First-principles data

rhombohedral Ag3GeF7 (space group R3m)
functional: PBEsol
cell volume per atom: 13 Å³/atom

orthorhombic SrSn2Se3 (space group Immm), uniaxially strained by -1.2% along [010]
functional: PBEsol
cell volume per atom: 27 Å³/atom

tetragonal Na2IrBr5 (space group P4/mmm)
functional: PBEsol
cell volume per atom: 30 Å³/atom

tetragonal Ti2RuNiBi2 (space group I-42d), under biaxial strain of +0.8% in the (001) plane
functional: r2SCAN
cell volume per atom: 19 Å³/atom

monoclinic ScSb3Se4Te2 (space group Cm), uniaxially strained by -2% along [010]
functional: HSE06+D3
cell volume per atom: 29 Å³/atom

rock-salt GaP
functional: PET-MAD-S 1.6 (machine-learned potential)
cell volume per atom: 17 Å³/atom
expt.: GaP (F-43m): volume 20.24 Å³/atom (diffraction)

cubic RhNi7 (space group Fm-3m)
functional: PBEsol
cell volume per atom: 11 Å³/atom

C2H5NO2 (space group P31), at 4 GPa
functional: rVV10
cell volume per atom: 7 Å³/atom
expt.: C2H5NO2 (P31) at ambient pressure: volume 7.71 Å³/atom (100 K, diffraction)

KAsF4 (space group Pmn21)
functional: PBEsol
cell volume per atom: 15 Å³/atom

monoclinic AgCd2GaS4 (space group Pm)
functional: PBEsol
cell volume per atom: 23 Å³/atom
expt.: AgCd2GaS4 (Pmn21): volume 23.30 Å³/atom (293 K, diffraction)

monoclinic Mg2Al2MnS6 (space group C2/m)
functional: PET-OMat-S (machine-learned potential)
cell volume per atom: 18 Å³/atom

tetragonal Cu3AgIn5 (space group I-4m2)
functional: r2SCAN
cell volume per atom: 20 Å³/atom

cubic PbSnO3 (space group Fd-3m), external pressure of 6 GPa
functional: PET-OMAD-S (machine-learned potential)
cell volume per atom: 14 Å³/atom
expt.: PbSnO3 (Fd-3m) at ambient pressure: volume 15.39 Å³/atom (diffraction)

tetragonal Cs2GaH4F (space group P4/mmm)
functional: r2SCAN
cell volume per atom: 20 Å³/atom

monoclinic C6H10Te6 (space group C2), external pressure of 6 GPa
functional: HSE06+D3(BJ)
cell volume per atom: 12 Å³/atom

trigonal LaHfSbO6 (space group P312)
functional: BLYP
cell volume per atom: 16 Å³/atom